Computed values

Formula  Space group  Case  experimental value  Functional  Result
Sc4Se4TeS  C2/m  -  -  HSE06  calculated Eg (direct) 1.930 eV
CaAgTeBr  No. 166  -  -  B3PW91  calculated Eg (direct) 2.983 eV
Ba2CPNIBr  Pm  -  -  HLE17  calculated Eg (direct) 3.313 eV
TiSiO4  Cmmm  -  -  HSE06  calculated Eg (direct) 2.761 eV; polycrystalline shear modulus in the Voigt-Reuss-Hill approximation 166.3 GPa; modulus of elasticity (Hill average) 414.9 GPa; ν_VRH 0.248; longitudinal wave velocity of the polycrystalline aggregate 10.74 km s⁻¹; vt (polycrystal) 6.223 km s⁻¹
ScNaV2O7  C2  on the lattice of ScAgV2O7  -  HSE06  calculated Eg (direct) 4.763 eV
Sb3NbO7  No. 20  -  -  MN12-SX  calculated Eg (direct) 2.283 eV
discandium trisulfide  No. 70  -  band gap = 2.8 eV  HSE06  calculated Eg (direct) 2.036 eV; median optical excitation energy 5.597 eV
In2Al4P3Sb3  No. 156  -  -  HSE06  calculated Eg (direct) 0.278 eV
Ba2SrSn3O9  No. 12  same cell size and shape as Ba2SrTi3O9  -  PBE0  calculated Eg (direct) 5.227 eV
InAlO3  No. 161  -1% equibiaxial strain in (10-10)  -  r2SCAN  calculated Eg (direct) 3.160 eV
BClBrI  No. 11  -  -  evGW0@r2SCAN  calculated Eg (direct) 6.900 eV
naphthalene (C10H8)  -  -  band gap = 5.0 eV (lower end of the quoted range of measured gaps)  B3PW91  calculated Eg (direct) 4.420 eV
GaAl2PAs2  No. 44  -3% equibiaxial strain in (100)  -  PBE0@PBE  calculated Eg (direct) 2.853 eV
Ga4AlBAs4Sb2  No. 8  -  -  HSE06  calculated Eg (direct) 1.140 eV; direction-averaged hole mass mh (harmonic mean) 0.155 m_e
Pb4CdS2Se3  R3m  at 4 GPa  -  r2SCANh  calculated Eg (direct) 0.907 eV
HgAt2  No. 122  -  -  r2SCAN+rVV10  calculated Eg (direct) 1.222 eV
C5H9NO3S  P1  at 1.5 GPa  -  r2SCAN+rVV10  calculated Eg (direct) 4.551 eV
RbYIn2Br6  No. 146  -  -  PBEsol  calculated Eg (direct) 2.952 eV
NaIn3P2Te2  No. 115  -  -  CAM-B3LYP  calculated Eg (direct) 3.883 eV
GaAlBAs3  No. 8  -  -  evGW@r2SCAN  calculated Eg (direct) 1.893 eV
Si3H12AlN  R3m  -  -  evGW@r2SCAN  calculated Eg (direct) 8.280 eV
BAsH5Br  Cmc21  -  -  HSE06+D3  calculated Eg (direct) 6.062 eV; median optical excitation energy 9.996 eV
Cs2AuBi  No. 63  (100) biaxial strain, ε∥ = +3%, ε⊥ = 0  -  PBEsol  calculated Eg (direct) 0.697 eV
InTeF  P-1  -  -  DD-RSH-CAM  calculated Eg (direct) 1.859 eV